When the (100) surface of NdIr2Ge2 [P4/nmm] (4.2 Å slab) is calculated with DFT (r2SCAN), the γ_surf is 1.29 J m-2.

We ran hybrid DFT (HSE06) on Mn2Co4AlSi [C2/m] and found that its V/N is 11.4 Å3/atom.

When the neutral copper vacancy (next to 10 Cu and 2 Ni) in Ni2Cu7 [P-31m] (27-site supercell, μ_Ni at the Ni-rich limit) is calculated with DFT-PBEsol, the E_f is 1.35 eV.

When the (110) surface of Ni3Fe [P4/mmm] (3.5 Å slab) is calculated with HSE12s (remark: doubtful), the electron work function is 4.31 eV.

We ran hybrid DFT (HSE06) on the (11-20) surface of Y2NiAs2 [P63/mmc] (6.1 Å slab) and found that its CBM depth below vacuum is 3.54 eV.

When Ba2HgPSb [P21/m] is calculated with hybrid DFT (HSE06), the shortest interatomic distance d_min is 2.478 Å.

We ran hybrid DFT (HSE06) on substitutional lithium on the molybdenum site in MoAl5 [R-3c] (1/8 substitution) and found that its electronic density of states near the Fermi level (within about 0.4 eV) is 0.235 states/eV per atom.

When the (110) surface of Hf2ZrCo3 [P4/mmm] (6.6 Å film) is calculated with DFT (r2SCAN) (remark: doubtful), the γ_surf is 2.18 J m-2.

We ran DFT (r2SCAN) on the (100) surface of In6Ga2Bi [C2/m] (9.6 Å slab) and found that its electron work function is 3.98 eV.

We ran hybrid DFT (HSE06) on the neutral oxygen vacancy in Ba4PtO6 [R-3c] (44-atom supercell, referenced to the pure elements) and found that its E_f is 2.65 eV.

When Sc2V2O7 [C2/m] is calculated with DFT-PBEsol, the V/N is 12.6 Å3/atom.

When substitutional lithium on the tin site in Cd3SnSe4 [I-42m] (1/4 substitution) is calculated with EV93 (remark: doubtful: the moment doesn't fit the electron count, so bands are partly filled on this k-mesh), the calculated largest energy gap near the Fermi level is 1.028 eV and the calculated energy gap between occupied and unoccupied states is 0.000 eV.

We ran DFT (r2SCAN) on the (010) surface of In3Ga2P4Sb [Cm] (8.2 Å slab) and found that its γ_surf is 0.67 J m-2.

When a neutral H interstitial in Ca4ZnSn2 [R-3m] (28-atom cell, from the pure elements) is calculated with hybrid DFT (HSE06) (remark: doubtful: it includes the strain energy of another functional's geometry), the E_f is 0.43 eV.

When the (001) surface of gallium phosphide [P42/mnm] (5.8 Å slab) is calculated with SCAN+rVV10 (remark: doubtful: it includes the strain energy of another functional's geometry), the γ_surf is 0.96 J m-2. In experiments on GaP (zinc-blende, F-43m), the surface energy is 1.9 J/m² ((110) face).

We ran HISS on a neutral interstitial oxygen atom in Hf8CN5 [Cm] (periodic cell with 28 atoms) and found that its electronic density of states near the Fermi level (within about 0.4 eV) is 0.324 states/eV per atom.

When neutral antisite zirconium on the sodium sublattice in NaAu3ZrTe4 [P-43m] (periodic cell with 36 atoms) is calculated with HSE06+SOC (remark: doubtful), the calculated largest energy gap near the Fermi level is 0.491 eV, the net spin magnetic moment per cell is 2.992 Bohr magnetons and the highest spin moment of any atom is 0.992 Bohr magnetons.

We ran DFT (r2SCAN) on substitutional arsenic on the nitrogen site in zinc cyanamide [C2] (1/16 substitution) and found that its calculated largest energy gap near the Fermi level is 3.047 eV and its calculated energy gap between occupied and unoccupied states is 3.047 eV. As measured, undoped ZnCN2 (I-42d) has a band gap of 4.32 eV (indirect gap).

When the (10-11) surface of Co2Al3 [R-3m] (4.7 Å slab) is calculated with DFT (LDA), the electronic density of states near the Fermi level (within about 0.2 eV) is 0.735 states/eV per atom and the highest spin moment of any atom is 1.629 Bohr magnetons.

When Heusler ScCu2Al is calculated with hybrid DFT (HSE06), the electronic density of states near the Fermi level (within about 0.4 eV) is 0.278 states/eV per atom.

When substitutional antimony on the silicon site in silica [I-42d] (1/16 substitution) is calculated with DD-RSH-CAM (remark: doubtful), the calculated largest energy gap near the Fermi level is 4.564 eV. Measurements on undoped SiO2 (phase not stated) find a band gap of 9.0 eV (300 K).

We ran DFT-PBEsol on the (11-20) surface of CdHgSeTe [R3m] (4.5 Å slab) and found that its calculated band gap Eg is 1.48 eV.

When Cd4Zn2Se5Te [Cm] is calculated with DFT (r2SCAN), the calculated largest energy gap near the Fermi level is 1.112 eV and the calculated energy gap between occupied and unoccupied states is 1.112 eV.

When Mg4LaY [F-43m] is calculated with HISS, the electronic density of states near the Fermi level (within about 0.4 eV) is 0.765 states/eV per atom.

We ran MACE-MPA-0 (machine-learned potential) on LaRuSbO6 [P312] (remark: without LO-TO splitting) and found that its maximum zone-center phonon frequency (no LO-TO splitting) is 627 cm^-1.

We ran optPBE-vdW on the neutral hafnium vacancy in HfTiMoCu [P4mm] (32-atom supercell, referenced to the pure elements) (remark: doubtful: it includes the strain energy of another functional's geometry) and found that its E_f is 2.95 eV.

When the neutral platinum vacancy (site 1 of 3) in IrPt3Ge4 [Pm] (periodic cell with 32 atoms) is calculated with DFT (r2SCAN), the electronic density of states near the Fermi level (within about 0.4 eV) is 0.256 states/eV per atom.

We ran DFT-PBEsol on the (110) surface of half-Heusler YbPtSb (4.6 Å slab) and found that its electronic density of states near the Fermi level (within about 0.2 eV) is 4.700 states/eV per atom.

We ran MACE-MPA-0 (machine-learned potential) on the (100) surface of ScZrS [P4/nmm] (3.6 Å film) and found that its γ_surf is 1.12 J m-2.

When CaLa2Au6 [P6/mmm] is calculated with DFT-PBEsol, the ΔEf is -0.73 eV/atom.

We ran hybrid DFT (HSE06) on substitutional gallium on the cadmium site (site 1 of 4) in Cd6S5Se [R3] (1/12 substitution) and found that its calculated largest energy gap near the Fermi level is 1.671 eV and its calculated energy gap between occupied and unoccupied states is 0.000 eV.

When La3NOS2 [C2/m] is calculated with MACE-MPA-0 (machine-learned potential), the V/N is 23.2 Å3/atom.